Computed values

| compound | space group | functional | volume [Å³ per atom] | observed |
|---|---|---|---|---|
| cubic CdSc2S4 | Fd-3m, #227 | hybrid DFT (HSE06) | 22.3 | - |
| trigonal Sb2Te | P-3m1, #164 | r2SCAN+rVV10 | 30.0 | - |
| tetragonal TiTaZn | I4mm, #107 | DFT (r2SCAN) | 16.4 | - |
| LaF3 | P-3c1 | DFT (r2SCAN) | 13.7 | volume 13.69 Å³/atom (diffraction) |
| Ag2ZrBr6 | C2/m | r2SCAN+rVV10 | 29.7 | - |
| tetragonal LiBeAs | P4/nmm, #129 | hybrid DFT (HSE06) | 14.3 | volume 14.57 Å³/atom (diffraction) |
| As8O13 | Pmn21 | r2SCAN+D4 | 15.9 | - |
| NaIn3O2F6 | P-3m1 | DFT (r2SCAN) | 14.6 | - |
| hexagonal RaGa2 | P6/mmm, #191 | DFT (r2SCAN) | 30.6 | - |
| orthorhombic Hg(NH2)Br | Pmma, #51 | r2SCAN+D4 | 16.6 | - |
| tetragonal LiMg2Pd5B2 | P4/mbm, #127 | DFT (r2SCAN) | 13.2 | - |
| orthorhombic LiSr2Pt2 | Immm, #71 | DFT (r2SCAN) | 23.4 | - |